{"compound": "epsilon-Ti₂N", "space_group": "P4₂/mnm", "method": "r2SCAN meta-GGA", "cell parameter a [Å]": 4.935, "cell length c [Å]": 3.023, "mass density [g/cc]": 4.951, "nearest-neighbor distance averaged over all atoms [Å]": 2.072, "minimum first-shell distance around Ti [Å]": 2.072, "d_max from Ti to its first coordination shell [Å]": 2.073, "lab value": "a = 4.943, c = 3.036 Å (anti-rutile type, 298 K), density 4.913 g/cm³ (X-ray density)"}
{"compound": "Ga2 Se2 Te1", "space_group": "Immm", "method": "WC", "atomic volume [Å³/atom]": 23.8, "lab value": "Ga2 Se2 Te1 (I41md): volume 28.26 Å³/atom (diffraction)"}
{"compound": "Br5 Cl1 Pb2 Sr1", "space_group": "Cm", "method": "r2SCAN meta-GGA", "heat of formation [eV per atom]": -1.67}
{"compound": "Al1 O3 Si1", "space_group": "P3̄1m", "method": "MACE-MPA-0+D3(BJ) (machine-learned potential)", "atomic volume [Å³/atom]": 11.3}